Calculated properties

Calculations on NiSb2 [Pnnm] (+1.6% biaxial strain in the (010) plane) with r2SCAN+rVV10 yield a density of electronic states g(E) within roughly 0.2 eV on either side of the Fermi level of 0.391 states/eV per atom.
With r2SCAN meta-GGA, we obtain for La2In [P63/mmc] (+1% biaxial strain in the (0001) plane) a density of electronic states g(E) within roughly 0.2 eV on either side of the Fermi level of 1.387 states/eV per atom, a strain energy of 1.915 meV atom⁻¹ and a half-trace of the in-plane stress tensor (compression negative) of 0.911 GPa.
Calculations on LaTi2BiO6 (lanthanum titanium bismuth oxide) [R32] with MACE-MPA-0 (machine-learned potential) yield an atomic volume of 12.6 A^3/atom.
With GGA-PBE, we obtain for fluorite TiO2 [Fm-3m] (at 6 GPa) an atomic volume of 9.2 A^3/atom. Measurements on TiO2 (P42/mnm) at ambient pressure find a volume of 10.40 Å³/atom (diffraction).
Calculations on ordered Si0.5Ge2.5N4 [Pm] with GGA-PBEsol (remark: doubtful) yield a hole effective mass (harmonic mean over directions) of 8.614 m0.
With PBE+D3(BJ), we obtain for Al4SbPS3 [P-6m2] (at 8 GPa) an atomic volume of 18.7 A^3/atom.
Calculations on EuGa2S2Se2 [Pm] with GGA-PBE yield a cell length a of 6.117 angstrom, a unit cell dimension b of 10.70 angstrom, a cell parameter along the c axis of 6.207 angstrom, a mass density of 4.819 g/cc, a nearest-neighbor distance averaged over all atoms of 2.466 angstrom and a lattice angle β of the conventional cell of 119.4 °.
With PET-OMat-S (machine-learned potential), we obtain for the Pt-Li-Zn-Sn compound Pt3Li3ZnSn [Pmm2] a lowest zone-center optical phonon frequency (negative if imaginary) of 62.25 cm-1.
Calculations on ZrCrN2 (zirconium chromium nitride) [P-6m2] with MACE-MPA-0 (machine-learned potential) yield a bulk modulus B_0 of 202 GPa.
Calculations on Pb2RuSnO6 (lead ruthenium tin oxide) [P4/mmm] with GGA-PBE yield a total magnetic moment per atom of 0.13 μB per atom.
With GGA-PBEsol, we obtain for ordered GaAs0.75Sb0.25 [Amm2] (remark: without LO-TO splitting) a highest phonon wavenumber at q = 0 (without LO–TO splitting) of 255 cm-1.
Calculations on InGa2P3 (indium gallium phosphide) [C222] with GFN1-xTB (tight binding) yield an atomic volume of 23.4 A^3/atom.
Calculations on the Ni-Cu compound NiCu [R-3m] (on the lattice of TiCu) with GGA-PBEsol yield an average band velocity magnitude at E_F of 2.466 10⁵ m/s, a near-E_F spin polarization of -59.02 % and a maximum site-projected spin moment of 0.402 μB.
With GGA-PBE, we obtain for MnP-type NiSi [Pnma] (remark: doubtful: it includes the strain energy of another functional's geometry) an E_form of -0.48 eV per atom. Experiment gives it a formation enthalpy of -85.9 kJ/mol.
Calculations on TiSiO4 [F-43m] with GGA-PBEsol yield a m_e* of 3.60 m0.
With r2SCANh, we obtain for Li4TaCo3O8 (lithium tantalum cobalt oxide) [R-3m] a total magnetic moment per atom of 0.62 μB per atom.